DFT results

cubic ZrSi (No. 225)
functional: r2SCAN+rVV10
volume: 20 Å³ per atom
experiment: ZrSi (Cmcm): volume 17.49 Å³/atom (diffraction)

triclinic Cs₂SiSbP (No. 2)
functional: r2SCAN+rVV10
volume: 36 Å³ per atom

tetragonal Ca₄ICl₃F₄ (No. 99)
functional: vdW-DF3-opt2
volume: 20 Å³ per atom

tetragonal Al₂Ag (No. 139)
functional: DFT (PBEsol)
volume: 16 Å³ per atom